At the HSE06 level, Fe7Co2Al3 [No. 8] (remark: doubtful: it includes the strain energy of another functional's geometry) shows a formation energy per atom of -0.14 eV per atom. At the r²SCAN level, In4BiAs2Sb [No. 5] shows a formation energy per atom of -0.24 eV per atom. At the LDA level, Ru4PtNi [P3m1] (remark: doubtful: it includes the strain energy of another functional's geometry) shows a formation energy per atom of 0.10 eV per atom. According to vdW-DF, ReSnS2Se2 [P-3m1] (remark: doubtful: it includes the strain energy of another functional's geometry) has a formation energy per atom of -0.17 eV per atom. At the SCAN level, Ag4AlGa3Te8 [No. 5] (remark: doubtful: it includes the strain energy of another functional's geometry) shows a formation energy per atom of -0.30 eV per atom. According to r²SCAN+rVV10, ordered TiI2.5Br0.5 [No. 8] has a formation energy per atom of -1.32 eV per atom. At the HSE06 level, ZrCrIr6 [No. 123] (remark: doubtful) shows a formation energy per atom of -0.49 eV per atom. According to LDA, LiSc4Ru2 [R-3m] has a formation energy per atom of -0.36 eV per atom. According to PET-MAD-S 1.6 (machine-learned potential), AuSn [P4/mmm] (remark: doubtful) has a formation energy per atom of 0.06 eV per atom. Experimentally, AuSn (P63/mmc) has a formation enthalpy of -30.5 kJ/mol (at 273 K, by metal solution calorimetry). At the PET-OMAD-S (machine-learned potential) level, ordered ScSe0.25S0.75 [No. 65] shows a formation energy per atom of -1.95 eV per atom. At the PBEsol level, silver aluminium selenide (AgAlSe2) [No. 84] shows a formation energy per atom of -0.50 eV per atom. According to PBEsol, Ir4MgZnAl2 [No. 139] has a formation energy per atom of -0.61 eV per atom. According to r²SCAN, ordered Cs1.5K1.5Sb [No. 166] has a formation energy per atom of -0.37 eV per atom. At the RPA@PBEsol level, NbCo3 [No. 139] (remark: doubtful: it includes the strain energy of another functional's geometry) shows a formation energy per atom of -0.02 eV per atom. In experiments on NbCo3 (phase not stated), the formation enthalpy is -14.1 kcal/mol (298 K). At the LDA level, Ta2Te8ICl [No. 5] (remark: doubtful: it includes the strain energy of another functional's geometry) shows a formation energy per atom of -0.38 eV per atom. At the HSE06 level, Ag2TaNbO6 [No. 146] shows a formation energy per atom of -2.01 eV per atom. At the PBEsol+D3(BJ) level, AlSe2 [No. 164] (remark: doubtful: it includes the strain energy of another functional's geometry) shows a formation energy per atom of -0.54 eV per atom. According to PBEsol, YPd6Sb [No. 123] has a formation energy per atom of -0.62 eV per atom. At the r²SCAN level, Ba2ZnMoO6 [Fm-3m] shows a formation energy per atom of -2.64 eV per atom. According to PET-OMat-S (machine-learned potential), silicon carbide (SiC) [No. 115] has a formation energy per atom of 0.54 eV per atom. In experiments on SiC (phase not stated), the formation enthalpy is -0.325 eV/atom (298 K). At the MS0 level, In5N2PAs2 [No. 160] (remark: doubtful: it includes the strain energy of another functional's geometry) shows a formation energy per atom of 0.08 eV per atom. According to r²SCAN, Rh7Ag [No. 225] has a formation energy per atom of 0.15 eV per atom. At the TPSS level, Ca2ScBiO6 [No. 148] shows a formation energy per atom of -2.50 eV per atom. According to r²SCAN, InGa4N3Sb2 [Imm2] has a formation energy per atom of -0.08 eV per atom. According to r²SCAN, In3BiTe2 [No. 139] has a formation energy per atom of -0.28 eV per atom. At the mBEEF level, ordered In0.5Ga0.5Sb [No. 65] (remark: doubtful: it includes the strain energy of another functional's geometry) shows a formation energy per atom of 0.15 eV per atom. At the PBEsol level, CaZn [Cmcm] shows a formation energy per atom of -0.21 eV per atom. At the PBEsol level, CuNi5Mn2 [I4/mmm] shows a formation energy per atom of -0.06 eV per atom. At the mBEEF level, SnMoS4 [No. 109] (remark: doubtful: it includes the strain energy of another functional's geometry) shows a formation energy per atom of -0.30 eV per atom. At the PBEsol+D3(BJ) level, In3Ga5N7Sb [Pm] (remark: doubtful: it includes the strain energy of another functional's geometry) shows a formation energy per atom of -0.16 eV per atom. According to PBEsol, Cd3PtAu2 [P4/mmm] has a formation energy per atom of -0.21 eV per atom. At the rev-vdW-DF2 level, V2NbSe4Te2 [No. 187] shows a formation energy per atom of -0.57 eV per atom.